{"formula": "CsAu3S2", "sg": "P-3m1", "xc": "MS1", "average volume per atom [Å³/atom]": 31.9, "experimental value": "volume = 28.11 Å³/atom (diffraction)"}
{"formula": "CoIr2Si6", "sg": "P-3m1", "xc": "PET-OMat-S (machine-learned potential)", "average volume per atom [Å³/atom]": 14.7}
{"formula": "Ti5Te", "sg": "Cmmm", "case": "P = 8 GPa", "xc": "SG4", "average volume per atom [Å³/atom]": 16.1}
{"formula": "Ba4Pd4Te3Se", "sg": "Imm2", "case": "+3% biaxial strain in the (010) plane", "xc": "DFT-HSE06", "average volume per atom [Å³/atom]": 29.5}
{"formula": "Hf3TaCN3", "sg": "Pm-3m", "xc": "DFT-r2SCAN", "average volume per atom [Å³/atom]": 11.5}
{"formula": "Ca3MgAsSe2Cl", "sg": "Immm", "xc": "DFT-HSE06", "average volume per atom [Å³/atom]": 24.9}
{"formula": "InGaPSb", "sg": "P3m1", "xc": "DFT (LDA)", "average volume per atom [Å³/atom]": 26.3}
{"formula": "FrKBr2", "sg": "R-3m", "xc": "PET-MAD-S 1.6+D3(BJ) (machine-learned potential)", "average volume per atom [Å³/atom]": 42.5}